Task: estimate the GGA-PBEsol result for monoclinic NiAu (C2/m).
Answer: cell length a 9.215 angstrom, b 2.771 angstrom, lattice parameter c 4.476 angstrom, volumetric mass density 15.54 g/cm³, average nearest-neighbor distance 2.532 angstrom and conventional-cell β 107.0 °

Task: estimate the GGA-PBEsol result for the (112̄0) hexagonal delafossite copper scandium oxide surface (8.0 Å thick).
Answer: calculated minimum vertical band gap 2.127 eV
When bulk CuScO2 (3-layer polytype, R-3m) is measured, the optical gap is 3.88 eV (powder, UV-vis absorption spectra).

Q: What does rev-vdW-DF2 give for a sheet of rhombohedral YbGePI (R3m) (1L) (remark: doubtful; 4f levels left out)?
A: The IP is 5.89 eV.

Q: What does WC give for monoclinic Li₂ZnSi₃ (Cm)?
A: The D(E) averaged from about 0.4 eV below to about 0.4 eV above EF is 0.167 states/eV per atom.

Q: What does r2SCAN+rVV10 give for the (100) tetragonal zirconium oxide surface (P4₂/nmc) (10.9 Å thick) (remark: doubtful: it includes the strain energy of another functional's geometry)?
A: The surface formation energy is 1.48 J/m^2.
In the lab, ZrO2 (tetragonal, P42/nmc) shows a mean surface energy of 0.9 J/m² (nanostructure, surface enthalpy, nanocrystalline samples, area from XRD crystallite size, oxide melt solution calorimetry).

Q: What does DFT-LDA give for the (010) monoclinic Hf₄ZnSn surface (C2/m) (3.6 Å thick)?
A: The D(E) averaged from about 0.2 eV below to about 0.2 eV above EF is 1.192 states/eV per atom.

Q: What does r2SCAN+rVV10 give for a neutral Se-site vacancy (V_Se) (site 3 of 3) in trigonal ordered AlSe₀.₇₅S₀.₂₅ (P3m1) (32-atom simulation cell, with respect to the elemental phases) (remark: doubtful: it includes the strain energy of another functional's geometry)?
A: The defect formation energy is 3.59 eV.

Task: estimate the SevenNet-0 (machine-learned potential) result for C on the N site (C_N) in hexagonal titanium mononitride (P6₃/mmc) (1 of 18 replaced).
Answer: ΔE_sub 1.70 eV

Q: What does PET-OMat-S (machine-learned potential) give for orthorhombic ordered Hf₀.₅Zr₀.₅C (Pmmn)?
A: The V/N is 12.8 A^3/atom.

Task: estimate the revPBE result for the (110) tetragonal HfTi₂N₂O surface (I4mm) (8.6 Å thick).
Answer: electron work function 1.83 eV

Task: estimate the HSE06@PBE result for F on the O site (F_O) in orthorhombic Li₂PdO₂ (Immm) (1 of 18 replaced).
Answer: calculated energy of the lowest unoccupied state relative to the highest occupied state 1.109 eV, total spin magnetic moment of the cell 1 μ_B and largest single-site spin moment (m_max) 0.295 μ_B

Q: What does GGA-PBEsol give for monoclinic ordered Li₂HfMo₀.₅W₀.₅O₆ (C2) (remark: doubtful: it includes the strain energy of another functional's geometry)?
A: The mixing enthalpy with respect to C2 Li₂HfMoO₆ and C2 Li₂HfWO₆ is -0.036 meV/atom.

Task: estimate the revPBE result for W on the Ti site (W_Ti) (site 2 of 2) in monoclinic Ti₂AgAl₅ (P2) (with 25% tungsten).
Answer: D(E) averaged from about 0.4 eV below to about 0.4 eV above EF 0.634 states/eV per atom

Q: What does rev-vdW-DF2 give for alpha-GeSe (Pnma) (remark: doubtful)?
A: The hole effective mass (harmonic mean over directions) is 0.319 m0.

Q: What does GGA-PBEsol give for a neutral C-on-Ge antisite (C_Ge) (next to 4 C) in trigonal GeSiC (P3m1) (supercell of 24 atoms)?
A: The D(E) averaged from about 0.4 eV below to about 0.4 eV above EF is 0.216 states/eV per atom.

Q: What does GGA-PBEsol give for tetragonal Si₂GeC (P4̄m2)?
A: The D(E) averaged from about 0.4 eV below to about 0.4 eV above EF is 0.218 states/eV per atom.